formula, symmetry, system, theory, remark, result, lab value
Ag2I4Te, "I4/m, #87", "sulfur substitutional on tellurium, substitution level 1/4", HSE, -, calculated width of the largest electronic gap close to E_F 2.327 eV; calculated energy of the lowest unoccupied state relative to the highest occupied state 2.327 eV, -
Cd6S5Se, P2/m, -, GAM, -, calculated width of the largest electronic gap close to E_F 0.384 eV; calculated energy of the lowest unoccupied state relative to the highest occupied state 0.384 eV, -
ClF2K, "R-3m, #166", "bromine substitutional on chlorine, substitution level 1/8", r2SCAN+D3(BJ)-ATM, -, calculated width of the largest electronic gap close to E_F 3.531 eV; calculated energy of the lowest unoccupied state relative to the highest occupied state 3.531 eV, -
ScSnF5, C2/c, "neutral Sn vacancy, 28-atom cell", r²SCAN, -, calculated width of the largest electronic gap close to E_F 2.993 eV; calculated energy of the lowest unoccupied state relative to the highest occupied state 2.993 eV, -
Mg2Ga3AlO8 (magnesium gallium aluminum oxide), "C2/m, #12", "neutral magnesium monovacancy, periodic cell with 28 atoms", HSE, -, calculated width of the largest electronic gap close to E_F 2.661 eV; calculated energy of the lowest unoccupied state relative to the highest occupied state 0.617 eV; M_tot per cell 2 Bohr magnetons; maximum spin magnetic moment on a single atom 0.426 Bohr magnetons, -
W3MoS6Se2, P-6m2, "neutral W vacancy (next to 6 S), 36-atom cell", mTASK, -, calculated width of the largest electronic gap close to E_F 0.632 eV; calculated energy of the lowest unoccupied state relative to the highest occupied state 0.632 eV, -
Ag13O24S2Sc13, "P-1, #2", large pair separation, RS-DDH, -, calculated width of the largest electronic gap close to E_F 3.592 eV; calculated energy of the lowest unoccupied state relative to the highest occupied state 3.592 eV, -
Hg2Mo2O7 (mercury molybdenum oxide), "P-1, #2", "potassium substitutional on mercury (site 2 of 2), substitution level 1/8", DD-r2SCANH, doubtful, calculated width of the largest electronic gap close to E_F 1.818 eV, -
BeHgS2 (beryllium mercury sulfide), "P-4m2, #115", "aluminum substitutional on mercury, substitution level 1/8", HSE, -, calculated width of the largest electronic gap close to E_F 2.112 eV; calculated energy of the lowest unoccupied state relative to the highest occupied state 0.000 eV, -
Be2SeTe5Zn4, "Cm, #8", -, DD-RSH-CAM, -, calculated width of the largest electronic gap close to E_F 2.578 eV; calculated energy of the lowest unoccupied state relative to the highest occupied state 2.578 eV, -
GaAl7N8 (gallium aluminum nitride), "Fmm2, #42", "neutral aluminum monovacancy (site 3 of 4), periodic cell with 48 atoms", HSE, -, calculated width of the largest electronic gap close to E_F 3.167 eV; calculated energy of the lowest unoccupied state relative to the highest occupied state 0.000 eV, -
RbNbCl6, R-3m, "I substituting for Cl, 1 in 24", HSE, -, calculated width of the largest electronic gap close to E_F 2.572 eV; calculated energy of the lowest unoccupied state relative to the highest occupied state 2.572 eV, -
AgITe3, "Pmna, #53", "selenium substitutional on tellurium (3-fold site), substitution level 1/24", mBEEF, -, calculated width of the largest electronic gap close to E_F 1.303 eV; calculated energy of the lowest unoccupied state relative to the highest occupied state 1.303 eV, -
Ba2ClN, "R-3m, #166", -, GW (G0W0@HSE06), -, calculated width of the largest electronic gap close to E_F 2.196 eV; calculated energy of the lowest unoccupied state relative to the highest occupied state 2.196 eV, -
Zn3In2Se6 (zinc indium selenide), "R3, #146", "antimony substitutional on selenium (site 1 of 4), substitution level 1/18", r²SCAN, -, calculated width of the largest electronic gap close to E_F 0.952 eV; calculated energy of the lowest unoccupied state relative to the highest occupied state 0.000 eV, -
Cd2HgTe3 (cadmium mercury telluride), "Cm, #8", "bismuth substitutional on mercury (site 1 of 2), substitution level 1/6", WC, -, calculated width of the largest electronic gap close to E_F 0.436 eV; calculated energy of the lowest unoccupied state relative to the highest occupied state 0.000 eV, -
barium orthovanadate (Ba3V2O8), "R-3m, #166", -, DFT-LDA, -, calculated width of the largest electronic gap close to E_F 3.701 eV; calculated energy of the lowest unoccupied state relative to the highest occupied state 3.701 eV, "band gap 3.8 eV (powder, diffuse reflectance)"
TeAsI, P21/m, -, r2SCAN+D3(BJ), -, calculated width of the largest electronic gap close to E_F 1.026 eV; calculated energy of the lowest unoccupied state relative to the highest occupied state 1.026 eV, -
Na2ThF6, P321, "O substituting for F (3-fold site), 1 in 18", HSE, -, calculated width of the largest electronic gap close to E_F 3.829 eV; calculated energy of the lowest unoccupied state relative to the highest occupied state 3.829 eV; M_tot per cell 1 Bohr magnetons; maximum spin magnetic moment on a single atom 0.905 Bohr magnetons, -
wolframite-type nickel(II) tungstate, -, -, HISS, not the ground state, calculated width of the largest electronic gap close to E_F 4.301 eV; calculated energy of the lowest unoccupied state relative to the highest occupied state 4.301 eV; maximum spin magnetic moment on a single atom 1.774 Bohr magnetons, "band gap 2.97 eV (wolframite), ordered moment 2.25 μB (for Ni, by neutron diffraction, on a single crystal)"
scandium sesquisulfide (Sc2S3), -, nanosheet, HSEsol, -, calculated width of the largest electronic gap close to E_F 2.943 eV; calculated energy of the lowest unoccupied state relative to the highest occupied state 2.943 eV, -
chalcopyrite CdGeP2, I-42d, -, N12, -, calculated width of the largest electronic gap close to E_F 1.145 eV; calculated energy of the lowest unoccupied state relative to the highest occupied state 1.145 eV, "band gap 1.8 eV (chalcopyrite, 298 K)"
ScIn2N3 (scandium indium nitride), "Cc, #9", "magnesium substitutional on indium (site 2 of 2), substitution level 1/12", HISS, "doubtful: the run may have ended in a false, metastable or unconverged electronic or spin state", calculated width of the largest electronic gap close to E_F 2.078 eV; calculated energy of the lowest unoccupied state relative to the highest occupied state 0.000 eV; maximum spin magnetic moment on a single atom 0.249 Bohr magnetons, -
Y2CN2O2, P63/mmc, -, vdW-DF3-opt2, -, calculated width of the largest electronic gap close to E_F 3.709 eV; calculated energy of the lowest unoccupied state relative to the highest occupied state 3.709 eV, -
hexagonal gallium sesquisulfide, -, "antimony substitutional on gallium (site 1 of 2), substitution level 1/12", DD-r2SCANH, -, calculated width of the largest electronic gap close to E_F 3.176 eV; calculated energy of the lowest unoccupied state relative to the highest occupied state 3.176 eV, undoped Ga2S3 (α): optical gap 3.42 eV (77 K)
Be2SSe4Zn3, "Cm, #8", "neutral beryllium monovacancy (next to 2 S and 2 Se), periodic cell with 30 atoms", DD-r2SCANH, -, calculated width of the largest electronic gap close to E_F 3.375 eV; calculated energy of the lowest unoccupied state relative to the highest occupied state 0.000 eV, -
MgInCl3 (magnesium indium chloride), "Pm-3m, #221", "selenium substitutional on chlorine, substitution level 1/24", HSE, doubtful: the cell's symmetry or starting geometry may have kept it from a lower structure, calculated width of the largest electronic gap close to E_F 3.392 eV; calculated energy of the lowest unoccupied state relative to the highest occupied state 0.000 eV, -
Pb6CdSnS8 (lead cadmium tin sulfide), "P2/m, #10", "neutral lead monovacancy (site 1 of 4), periodic cell with 32 atoms", HSE, -, calculated width of the largest electronic gap close to E_F 0.711 eV; calculated energy of the lowest unoccupied state relative to the highest occupied state 0.711 eV, -
Al3B2P5, R3m, "Pb substituting for Al (site 2 of 3), 1 in 9", HSE, -, calculated width of the largest electronic gap close to E_F 1.239 eV; calculated energy of the lowest unoccupied state relative to the highest occupied state 0.000 eV, -
Ni2Mn3O8, C2/m, "Fe substituting for Ni, 1 in 8", HSE, -, calculated width of the largest electronic gap close to E_F 1.539 eV; calculated energy of the lowest unoccupied state relative to the highest occupied state 1.266 eV; M_tot per cell 18 Bohr magnetons; maximum spin magnetic moment on a single atom 3.564 Bohr magnetons, -
indium(III) antimonide-I, -, -, HSEsol, -, calculated width of the largest electronic gap close to E_F 0.521 eV; calculated energy of the lowest unoccupied state relative to the highest occupied state 0.521 eV, "band gap 0.17 eV (sphalerite, 300 K, direct)"
VMoF6 (vanadium molybdenum fluoride), "R-3, #148", "neutral molybdenum-on-vanadium antisite defect, periodic cell with 32 atoms", r2SCANh, -, calculated width of the largest electronic gap close to E_F 1.373 eV; calculated energy of the lowest unoccupied state relative to the highest occupied state 1.373 eV; M_tot per cell 21 Bohr magnetons; maximum spin magnetic moment on a single atom 2.007 Bohr magnetons, -